First-principles data

Within HSE06, Ba6Sr3Pb3Cu6Sn6Sb2S32 in R3 is found to have a calculated least direct gap of 2.23 eV, a density of 4.51 g/cm³ and an energy above competing phases of 16 meV/atom. Ag₄Mg₂Ba in I4/mmm was studied in r2SCAN, where its shear modulus equals 21 GPa and its Young's modulus equals 55 GPa. the (211) In₅ZnO₈ surface in F4̄3m was studied in r2SCAN+rVV10, where its surface energy equals 1.06 J/m². Within r2SCAN, Ruddlesden-Popper ZrBa₂O₄ in I4/mmm is found to have a formation energy of -3.38 eV per atom. Within r2SCAN+U+rVV10, MnTlBr₃ in Cmcm is found to have a largest atomic moment of 4.56 μB, a magnetisation of 0.00 T and a lead of parallel spins over the best other order of -10 meV per magnetic atom. W₄Sc₃CoY₄O₂₄ in P1 was studied in r2SCAN+rVV10, where its bulk modulus equals 176 GPa. the (111) FeSe₂ surface in Pa3̄ (spin polarisation off) was studied in LDA, where its surface energy equals 1.35 J/m². eulytine (Bi₄Si₃O₁₂) was studied in r2SCAN+rVV10, where its density equals 6.87 g/cm³, its energy above competing phases equals -18 meV/atom and its cohesive energy equals 5.32 eV/atom. Measurements on it find a density of 6.8 g/cm³ (single crystal). Rb2Te2 in Pbam was studied in r2SCAN+rVV10, where its shear modulus equals 11 GPa and its Young's modulus equals 26 GPa. the (311) GaMnFe₂ surface in Fm3̄m was studied in r2SCAN, where its work function equals 3.93 eV. AlY₂TeSeBr₃Cl₂ in Pcc2 was studied in r2SCAN, where its calculated band gap equals 2.81 eV. La₂SrSi₆ON₁₀ in P4bm was studied in r2SCAN, where its shear modulus equals 98 GPa and its Young's modulus equals 242 GPa. Within DD-RSH-CAM with spin-orbit coupling, monoclinic GaAlO3 in C2/m is found to have a calculated band gap of 6.95 eV. As measured, GaAlO3 (alloy, R-3c) has a band gap of 6.45 eV (film, XPS energy-loss onset). the (100) Bi₂CaO₄ surface in C2/m was studied in r2SCAN, where its surface energy equals 0.06 J/m². Within r2SCAN+U, OsCuF₆ in P1̄ is found to have a bulk modulus of 34 GPa. TcV₂Nb₇Hf₂ in P4/mmm was studied in r2SCAN, where its volume equals 17.6 Å³ per atom.